DFT results

According to PBE+D4, LiF (lithium fluoride) [Pm-3m, no. 221] (under 6 GPa) has an atomic volume of 7.8 A^3/atom. As measured, LiF (Fm-3m) at ambient pressure has a volume of 8.17 Å³/atom (diffraction).